Calculated properties

2H-NbSe2 (P63/mmc), -1% uniaxial strain along [11-20] by rVV10 => V/N 22.9 Å3/atom; vs measured: unstrained NbSe2 (P63/mmc): volume = 21.44 Å³/atom (diffraction)
ZrTaMo6 (Amm2) by MACE-MPA-0 (machine-learned potential) => V/N 16.7 Å3/atom
TaWFe2Co8 (P-4m2) by MACE-MPA-0 (machine-learned potential) => V/N 12.0 Å3/atom
Ag2Au6InSb (C2) by r²SCAN => V/N 18.7 Å3/atom
InAsS4 (I-4) by HISS+SOC => V/N 26.3 Å3/atom
Ti7Ni6 (R-3m) by HSE06 => V/N 13.5 Å3/atom
Lu2C2N4O (C2/c), -0.5% isotropic strain within the (001) plane by r²SCAN => V/N 11.2 Å3/atom
PbCrF6 (R-3) by PBEsol => V/N 15.2 Å3/atom